Within MACE-MPA-0 (machine-learned potential), InB2P3 (space group Imm2) is found to have a lowest zone-center optical phonon frequency (negative if imaginary) of 96.94 cm^-1.
trigonal InNPSc (space group P3m1) was studied in LDA, where its lowest zone-center optical phonon frequency (negative if imaginary) equals 93.02 cm^-1.
Within WC, TaReB (space group Fmmm) is found to have a ΔE_f of -0.5 eV/atom.
Within r²SCAN, Nb2O5 (space group P2/m) is found to have a ρ_calc of 4.567 g/cm³, an average nearest-neighbor distance ⟨d_NN⟩ of 1.923 Å, a unit-cell parameter a of 3.833 Å, a unit-cell parameter b of 3.853 Å, a lattice parameter c of 6.783 Å and an interaxial angle β in the conventional cell of 105.2 °. Experimentally, it has a density of 4.55 g/cm³ (H-Nb2O5) and a = 21.08, b = 3.83, c = 19.33 Å (298 K, powder X-ray diffraction, on the paper's own axes).
Si (silicon) was studied in GGA-PBE, where its unit-cell parameter a equals 5.468 Å, its ρ_calc equals 2.282 g/cm³, its average nearest-neighbor distance ⟨d_NN⟩ equals 2.368 Å and its closest interatomic contact involving silicon equals 2.368 Å. Experimentally, Si (Fd-3m) has a = 5.431 Å (face-centred cubic) and a density of 2.33 g/cm³ (bulk).
Within LDA, Sr2ZnWO6 (space group P21/c) (+1% biaxial strain in the (001) plane) is found to have a distance from oxygen to the furthest atom in its first coordination sphere of 2.099 Å and a perpendicular strain ε_⊥ along the (001) normal of -1.060 %.
monoclinic Ge2MgN4Pb (space group Cm) (at 7.5 gigapascals) was studied in HSE06@PBE, where its calculated smallest direct gap equals 2.370 eV.
trigonal Al2NP (space group P-3m1) was studied in LDA, where its density of states N(E) averaged over approximately E_F ± 0.2 eV equals 0.298 states/eV per atom and its mean Fermi velocity ⟨v_F⟩ equals 9.894 10⁵ m/s.